Simulation summary

## HfCrN2 in P-3m1, #164
PET-OMat-S (machine-learned potential) results
remark: without LO-TO splitting
highest Γ-point phonon frequency: 516 cm^-1

## anatase HfO2 in I4_1/amd, #141
MACE-MPA-0 (machine-learned potential) results
remark: without LO-TO splitting
highest Γ-point phonon frequency: 568 cm^-1
lab value: HfO2 (P21/c): highest zone-centre phonon 773 cm⁻¹ (Raman scattering)

## In2AlAsSb2 in Imm2, -4.5% biaxial strain in the (001) plane
SevenNet-0 (machine-learned potential) results
remark: without LO-TO splitting
highest Γ-point phonon frequency: 310 cm^-1

## CaLaScO4 in I4mm, #107
SevenNet-l3i5 (machine-learned potential) results
remark: without LO-TO splitting
highest Γ-point phonon frequency: 687 cm^-1